{"compound": "GeSi3", "space_group": "P-4m2", "system": "at 6 GPa", "method": "revTPSS", "atomic volume [Å^3/atom]": 19.2}
{"compound": "Si5C2Ge3", "space_group": "R3m", "method": "HSE06 hybrid DFT", "atomic volume [Å^3/atom]": 16.5}
{"compound": "monoclinic Ti2Bi5Se12", "space_group": "C2/m, no. 12", "method": "MACE-MPA-0 (machine-learned potential)", "atomic volume [Å^3/atom]": 28.4}
{"compound": "trigonal AuSbAs", "space_group": "P3m1, no. 156", "method": "rev-vdW-DF2", "atomic volume [Å^3/atom]": 22.8}
{"compound": "tetragonal V2Sn", "space_group": "I4/mmm, no. 139", "system": "-1% biaxial strain in the (100) plane", "method": "r2SCAN+SOC", "atomic volume [Å^3/atom]": 15.5}
{"compound": "Gd3GaC", "space_group": "Pm-3m", "method": "r2SCAN meta-GGA", "atomic volume [Å^3/atom]": 23.6}
{"compound": "orthorhombic Ge7C", "space_group": "Amm2, no. 38", "system": "-0.8% biaxial strain in the (001) plane", "method": "GFN1-xTB (tight binding)", "atomic volume [Å^3/atom]": 21.3}
{"compound": "trigonal ordered Sn0.25Si0.25Ge0.5", "space_group": "P3m1, no. 156", "method": "HSE06 hybrid DFT", "atomic volume [Å^3/atom]": 24.9}
{"compound": "trigonal HfTa5C6", "space_group": "P-3m1, no. 164", "method": "PET-OMat-S (machine-learned potential)", "atomic volume [Å^3/atom]": 11.4}
{"compound": "cubic LuAl", "space_group": "Pm-3m, no. 221", "method": "r2SCAN meta-GGA", "atomic volume [Å^3/atom]": 21.3}
{"compound": "tetragonal LaPd4Ag2", "space_group": "I4/mmm, no. 139", "method": "DFT (PBEsol)", "atomic volume [Å^3/atom]": 17.7}
{"compound": "orthorhombic Nb11Os", "space_group": "Immm, no. 71", "system": "at 3 GPa", "method": "DFT (PBEsol)", "atomic volume [Å^3/atom]": 16.8}
{"compound": "cubic TiGe", "space_group": "P2_13, no. 198", "method": "DFT-LDA", "atomic volume [Å^3/atom]": 15.5}
{"compound": "alpha-Si3N4", "system": "+4.5% biaxial strain in the (11-20) plane", "method": "DFT (PBEsol)", "atomic volume [Å^3/atom]": 11.2, "expt.": "unstrained Si3N4 (P31c): volume = 10.49 Å³/atom (diffraction)"}
{"compound": "Bi4S4ICl3", "space_group": "P3m1", "method": "PET-OMat-S+D3(BJ) (machine-learned potential)", "atomic volume [Å^3/atom]": 29.3}
{"compound": "β-ZnMoO4", "method": "r2SCAN meta-GGA", "atomic volume [Å^3/atom]": 10.9, "expt.": "ZnMoO4 (P-1): volume = 14.27 Å³/atom (diffraction)"}